DFT results

| Formula | Space group | experiment | Theory | Remark | ΔHf [eV/atom] |
|---|---|---|---|---|---|
| CoPt₂Cu | P4/mmm | - | r2SCAN | - | -0.18 |
| KAgH2 | C2/m | - | PBEsol | - | -0.09 |
| KRbLi₂ZrTe₄ | P2 | - | rSCAN | doubtful: it includes the strain energy of another functional's geometry | -1.19 |
| AgY₂ | P4/mmm | - | MS-B86bl | - | -0.25 |
| CaPbCdO2I2 | Cm | - | r2SCAN | - | -1.65 |
| Au₂GeSe₃ | Cc | - | MS2 | doubtful: it includes the strain energy of another functional's geometry | -0.04 |
| Cd₅Se₄Te | I4/mmm | - | HSE06 | - | -0.55 |
| Rb₂HfBr₆ | I4/m | - | LDA | - | -2.06 |
| NbPd₆Ga | P4/mmm | - | BEEF-vdW | - | -0.45 |
| HfNbMo2C4 | Cmmm | - | r2SCAN | - | -0.40 |
| NiAl | P3m1 | NiAl (Pm-3m): formation enthalpy = -120 kJ/mol, or -0.64 eV/atom (thermochemical measurement) | LDA | doubtful: it includes the strain energy of another functional's geometry | -0.28 |
| NaCdP | F-43m | - | SCAN+rVV10 | - | -0.39 |
| ZnHg₄Se₂Te₃ | I-4m2 | - | r2SCAN | - | -0.28 |
| AuCNS | R3m | - | PET-MAD-S 1.6 (machine-learned potential) | - | 0.41 |
| Hf₃V₃C₅N | P4/mmm | - | r2SCAN+D3(BJ) | - | -0.82 |
| Mg2Sc2Cu4B | I4/mmm | - | PBEsol | - | -0.03 |
| CaZnSi | Imma | - | PBEsol | - | -0.36 |
| Nb₅Ru | Cmmm | - | HSE06 | - | -0.22 |
| Ba₄N₂FI | R-3m | - | PET-MAD-S 1.6 (machine-learned potential) | - | -1.68 |
| Fr2BaPbF6 | R3 | - | PBEsol | - | -2.89 |
| SrCuGe₃ | I4mm | - | PBEsol | - | -0.39 |
| NbCu3 | P63/mmc | - | r2SCAN+SOC | - | 0.16 |
| La₂InSi₂ | Immm | - | PBEsol | - | -0.67 |
| KZnSO₄F | C2/c | - | HSE06 | - | -1.87 |